First-principles data

At the MACE-MPA-0 (machine-learned potential) level, tetragonal Hf2RhPt3 (space group P4mm) (constrained to the Hf2RhAu3 lattice) shows a minimum optical phonon frequency ω_min at the Γ point (imaginary modes negative) of 30.53 1/cm.
According to DFT-PBEsol, tetragonal CuZrGe (space group I4/mmm) (constrained to the CuTiGe lattice) has a DOS near EF (about ±0.2 eV) of 0.278 states/eV per atom, a direction-averaged ρλ of 16.35 10⁻¹⁶ Ω m² and an ab-plane ρ × λ of 15.50 10⁻¹⁶ Ω m².
According to DFT-r2SCAN, Cs2MgPbSe3S (space group Cm) has a harmonic mean of the directional hole effective masses of 0.698 mₑ, a maximum zone-centre phonon frequency ω_max of the modelled cell of 303.0 1/cm and an energy relative to the composition-weighted average of Cs2MgPbSe4 and Cs2MgPbS4 in their I-42m forms of 1.997 meV atom⁻¹.
At the PET-MAD-S 1.6 (machine-learned potential) level, monoclinic InAl3SbAs3 (space group Pm) (remark: without LO-TO splitting) shows a highest phonon wavenumber at q = 0 (without LO–TO splitting) of 351 1/cm.
At the DFT-PBEsol level, tetragonal LaAuZn2Sn (space group I4mm) shows a ΔEf of -0.54 eV/atom.
At the DFT-r2SCAN level, trigonal AcScWO6 (space group P312) shows a ΔEf of -3.26 eV/atom.
According to SevenNet-0 (machine-learned potential), tetragonal LaPdMnGe2 (space group I-4m2) (under biaxial strain of -1% in the (110) plane) has an elastic strain energy of 1.230 meV atom⁻¹ and an avg. in-plane stress (+ = tension) of -1.008 GPa.
At the DFT (LDA) level, tetragonal Si3GeSn2 (space group I-4m2) (under biaxial strain of +3% in the (001) plane) shows an elastic strain energy of 15.16 meV atom⁻¹ and an avg. in-plane stress (+ = tension) of 3.119 GPa.
According to DFT-r2SCAN, Be4Si3CN8 (space group C2) has a minimum optical phonon frequency ω_min at the Γ point (imaginary modes negative) of 202.7 1/cm, an average electronic part of the relative permittivity of 4.299 and an isotropically averaged refractive index n(λ → ∞) of 2.073.
At the DFT-PBEsol level, hexagonal CsSrCO3F (space group P-6m2) shows an average volume per atom of 17.2 Å^3/atom.
According to MS2, cubic BaSrSn (space group F-43m) has a ΔEf of -0.62 eV/atom.
According to DFT-r2SCAN, orthorhombic BaSr3SiGe3 (space group Pmm2) has a ΔEf of -0.67 eV/atom.
At the AM05 level, tetragonal LuPd2Ag (space group P4/mmm) (constrained to the ScPd2Ag lattice) shows a DOS near EF (about ±0.2 eV) of 0.425 states/eV per atom and an avg. Fermi velocity vF of 2.639 10⁵ m/s.
According to MEAM (force field), monoclinic MnCoNi3 (space group Cm) has a modulus of rigidity (Hill average) of 76.02 GPa, an aggregate Young's modulus Y (VRH) of 200.6 GPa, a maximum zone-centre phonon frequency ω_max of the modelled cell of 289.2 1/cm, an energy relative to the composition-weighted average of MnNi4 and MnCo4 in their I4/m forms of -3.249 meV atom⁻¹, a ν (Hill average) of 0.320 and a longitudinal wave speed cL in a polycrystal of 5.781 km/s.
According to HSE12, tetragonal Sr2Ir2AlSi (space group P4mm) (under biaxial strain of -1.5% in the (001) plane) has a calculated bandgap energy of 0.00 eV.
At the HSE12 level, orthorhombic NbS (space group Cmcm) shows an average volume per atom of 15.2 Å^3/atom. In experiments on NbS (P-6m2), the volume is 15.55 Å³/atom (diffraction).